Calculated properties

LiYMgB$_{2}$N$_{4}$ (P2/m, no. 10) by PBEsol ΔSCF, scaled to measurement → predicted lowest Ce³⁺ 4f → 5d excitation energy 2.46 eV
HfSe5 (Cmcm) by r2SCAN+D4 → theoretical density 6.02 g/cm³, energy relative to competing phases 27 meV per atom, DOS at the Fermi level 0.00 per eV per atom
intermetallic ZrNb$_{2}$Bi (P4/nmm, no. 129) by r2SCAN → shear modulus 17 GPa, Young's modulus (Y) 47 GPa
Na$_{2}$BiNbO$_{6}$ (sodium bismuth niobium oxide) (R3, no. 146) by r2SCAN → calculated E$_{gap}$ 2.02 eV
Hf$_{4}$Ge$_{2}$N$_{3}$ (0001) (P$\bar{3}$m1, no. 164), slab: large by BEEF-vdW, on RPBE's structures → energy of adsorption E$_{ad}$ of hydrogen at the BEEF-vdW level -0.05 eV, E$_{ads}$ of OH (BEEF-vdW) -0.07 eV, ΔE_H* − ΔE_OH* (BEEF-vdW) 0.02 eV
ZnInGaO$_{4}$ (indium gallium zinc oxide) (P2/m, no. 10) by r2SCAN → area-averaged γ of the equilibrium crystal shape (ECS) 0.76 J m-2, surface area fraction of the dominant form on the equilibrium crystal shape 52 %, flatness of the minimum-surface-energy crystal shape 1.99, Wulff shape elongation 1.04, sphericity Ψ of the equilibrium particle shape 0.78, nanoparticle formation energy (size 5 nm) -1.804 eV/atom
Li$_{3}$Cu$_{2}$Al$_{3}$Se$_{6}$I$_{2}$ (I$\bar{4}$3m, no. 217) by r2SCAN+rVV10 → total magnetic moment per atom 0.00 μB/atom
intermetallic CsPt$_{4}$InSn$_{4}$ (P$\bar{6}$m2, no. 187) by r2SCAN+rVV10 → volume per atom 24.5 A^3/atom
intermetallic TaRe$_{24}$Al$_{4}$ (110) (I$\bar{4}$3m, no. 217) by r2SCAN → WF 4.96 eV
NaAg2MgZnGa3S8 (P2) by r2SCAN → formation enthalpy -0.89 eV/atom
α-germanium monoselenide by r2SCAN+D4 → volume per atom 23.9 A^3/atom [experimental value: volume = 22.57 Å³/atom (diffraction)]
intermetallic V$_{6}$ReFe (112) (I4/mmm, no. 139) by r2SCAN → surface formation energy 3.05 J m-2